Simulation summary

Experiment gives KNbO3 (P4mm) a volume of 12.98 Å³/atom (diffraction).
Task: estimate the PET-MAD-S 1.6 (machine-learned potential) result for tetragonal perovskite KNbO$_{3}$.
Answer: average volume per atom 13 Å3/atom

Q: What does DFT (PBEsol) give for rhombohedral Mg$_{3}$Sc$_{2}$O$_{6}$ (No. 160)?
A: The theoretical bandgap energy is 2.5 eV.

Task: estimate the DFT (PBEsol) result for orthorhombic ZrNbMo$_{2}$N$_{4}$ (No. 25).
Answer: electron-phonon resistivity at 300 K 33 uOhm cm

Task: estimate the PET-MAD-S 1.6 (machine-learned potential) result for MnRe3Ga4Si4 (I4mm) (+1.5% uniaxial strain along [110]).
Answer: strain-induced change in total energy 2.584 meV per atom and stress along the uniaxial loading direction (positive for tension) 4.188 GPa